First-principles data

HSE06 hybrid DFT predicts that KCuO in C2/c (at 2.5 GPa) has a calculated VBM–CBM gap of 3.05 eV.
PBE+D3(BJ) gives Sc2Sb2Te3 in R-3m an electronic density of states near the Fermi level (within about 0.2 eV) of 0.983 states/eV per atom.
DFT (PBEsol) gives Zn6S2Se3Te in P3m1 an elastic stiffness coefficient c13 of 38.92 GPa, an elastic stiffness coefficient c33 of 123.6 GPa, an elastic stiffness coefficient c44 of 24.51 GPa, a ν_VRH of 0.306, a longitudinal acoustic velocity (polycrystalline average) of 4.522 km/s and a v_t (polycrystal) of 2.391 km/s.
PBE+D3(BJ) predicts that AuAlCl4 in C2/m (at 3 GPa) has a length of lattice vector a of 11.00 Å, a unit-cell parameter b of 3.379 Å, a unit-cell parameter c of 6.801 Å, a density of 4.964 g/cm³, a mean nearest-neighbour (NN) spacing of 2.375 Å and a min. Al–1NN distance of 2.283 Å.
DFT (PBEsol) gives Pb2ZrSnO6 in Pmm2 an effective mass of electrons of 0.35 m_0.
WC gives LaVZn2 in P4/mmm (remark: not the ground state) a Fermi velocity averaged over the Fermi surface of 2.420 10⁵ m/s, a spin polarization near the Fermi level of 3.34 % and a largest on-site spin moment of 1.596 Bohr magnetons.
vdW-DF-cx gives IrRhPt6 in P-6m2 (remark: doubtful: it includes the strain energy of another functional's geometry) a ΔH_f of 0.10 eV/atom.
r2SCAN meta-GGA predicts that AgCd2CCl in P4/mmm has a ΔH_f of 0.18 eV/atom.
MACE-MPA-0 (machine-learned potential) predicts that PbSrZr2O6 in I-42m has an atomic volume of 14.5 Å³/atom.
In the lab, ZrO2 (P21/c) shows a volume of 11.73 Å³/atom (298 K, diffraction). r2SCAN meta-GGA gives ZrO2 in Pnma an atomic volume of 21.2 Å³/atom.
optB88-vdW predicts that K3NaW2O6 in P-3 (remark: doubtful) has an effective mass of electrons of 4.89 m_0.
r2SCAN meta-GGA predicts that ordered Sn0.125Si0.875C in Cm (+1.5% shear strain between [001] and [010]) has a calculated VBM–CBM gap of 1.88 eV.
HSE06@PBE predicts that Hf3Ge3N8 in R3 has a calculated smallest direct gap of 2.487 eV.
DFT (PBEsol) predicts that ScLuO3 in P3m1 has an effective mass of electrons of 0.99 m_0.
PBE+SOC predicts that a sheet of HfSnS2Se2 (-3% uniaxial strain in its plane, at right angles to a shortest lattice vector) (remark: doubtful) has a vacuum work function of 5.83 eV.
DFT (PBE) predicts that Hf2ZrRuN4 in Pmmm has an electronic density of states near the Fermi level (within about 0.2 eV) of 0.347 states/eV per atom.
Measurements on W0.5Mo0.5Se2 (monolayer, P63/mmc) find an optical gap of 1.65 eV (monolayer, 12 K, photoluminescence). PBE+D3(BJ) predicts that ordered W0.5Mo0.5Se2 in C2/m (-3% uniaxial strain along [010]) has a calculated VBM–CBM gap of 0.82 eV.
DFT (PBEsol) predicts that AgPd2AuGe2 in P3m1 (on the lattice of AgPd2AuSn2) has a calculated VBM–CBM gap of 0.00 eV.
HSE06 hybrid DFT predicts that RbMg2AsSe in I-4m2 (-1.5% biaxial strain in the (001) plane, other dimensions held) has a calculated smallest direct gap of 1.562 eV.
PW91+SOC gives ordered PtGe0.25Si0.75 in Pm (-2.4% biaxial strain in the (100) plane) an electronic density of states near the Fermi level (within about 0.2 eV) of 0.269 states/eV per atom.
SevenNet-l3i5 (machine-learned potential) predicts that YAlS3 in Pm-3m (at 2.5 GPa) has a lowest optical phonon frequency at Γ (imaginary shown as negative) of -172.6 cm-1.
PET-MAD-S 1.6 (machine-learned potential) gives ordered Sn0.75Si0.25Se2 in C2/m (remark: without LO-TO splitting) a highest optical phonon frequency at Γ of 337 cm-1.
MACE-MPA-0 (machine-learned potential) predicts that Ba4SrSn5O15 in P4/mmm has a ΔH_f of -2.33 eV/atom.
DFT (PBE) gives MoZrCrN3 in P3m1 (remark: not the ground state) a ΔH_f of -0.70 eV/atom.